According to SevenNet-l3i5 (machine-learned potential), cubic lithium sulphide (biaxially strained by +1.2% in the (110) plane) has an average volume per atom of 15.9 Å^3/atom. As measured, unstrained Li2S (Fm-3m) has a volume of 15.62 Å³/atom (diffraction).
At the LDA level, wurtzite Si0.5Ge0.5 (space group P6_3mc, hexagonal) (under uniaxial strain of -1.2% in the [0001] direction) shows a theoretical E_gap of 0.34 eV. When Si0.5Ge0.5 (alloy, amorphous) is measured, the optical gap is 1.43 eV (film, hydrogenated a-Si,Ge:H, about 50 at.% Ge, magnetron sputtered, Tauc plot).
According to r²SCAN, orthorhombic MgPb (space group Pmma, orthorhombic) (biaxially strained by -1.5% in the (001) plane) (remark: doubtful) has an electronic density of states near the Fermi level (within about 0.2 eV) of 0.378 states/eV per atom.
According to vdW-DF-cx, monoclinic ordered Ge0.5Si0.5O2 (space group C2, monoclinic) (biaxially strained by -1.2% in the (001) plane) has a m_e* of 0.90 m_0.
According to GGA-PBEsol, Cd4SeS3 (space group P-43m) has a hole effective mass (harmonic mean over directions) of 0.235 m_0.
According to MACE-MPA-0 (machine-learned potential), orthorhombic FeSb2 (iron diantimonide) (space group Pnnm, orthorhombic) (biaxially strained by -0.75% in the (010) plane) has a ΔE vs. the undeformed cell of 1.432 meV atom⁻¹ and an average in-plane stress (tensile positive) of -1.532 GPa.
At the MACE-MPA-0 (machine-learned potential) level, cubic ordered Ti2Mg0.5Zn0.5S4 (space group F-43m, cubic) shows an average volume per atom of 19.1 Å^3/atom.
At the GGA-PBE level, V5Pd9As7 (space group Amm2) shows a net magnetization of 0.33 μ_B/atom.
At the PBE+U level, triclinic Mn3WO6 (space group P-1, triclinic) shows an average volume per atom of 12.5 Å^3/atom. Experimentally, Mn3WO6 (R-3) has a volume of 11.96 Å³/atom (diffraction).
According to AM05, rhombohedral ordered CdS0.5Se0.5 (space group R-3m, rhombohedral) has an electronic density of states near the Fermi level (within about 0.2 eV) of 0.226 states/eV per atom and a mean Fermi velocity ⟨v_F⟩ of 3.106 10⁵ m/s.
According to GGA-PBE, tetragonal FePt2Ni (space group P4/mmm, tetragonal) (under 1.5 GPa) has a lattice parameter a of 3.856 Å, a length of lattice vector c of 3.673 Å, a theoretical density of 15.35 g/cm^3, an average nearest-neighbour interatomic distance of 2.663 Å, a minimum first-shell coordination distance d_min of Ni of 2.663 Å and a longest Ni bond length in the first coordination shell of 2.726 Å. When FePt2Ni (ferronickelplatinum, P4/mmm) at ambient pressure is measured, a = 3.871, c = 3.635 Å and the density is 15.39 g/cm³ (calculated from X-ray cell).
According to PBE+D3(BJ), monoclinic ordered Ta1.5Nb1.5Br8 (space group Cm, monoclinic) (biaxially strained by +0.5% in the (001) plane) has a lattice parameter a of 12.27 Å, a b of 7.079 Å, a length of lattice vector c of 13.50 Å, a theoretical density of 6.245 g/cm^3, an average nearest-neighbour interatomic distance of 2.618 Å and a minimum first-shell coordination distance d_min of Nb of 2.568 Å.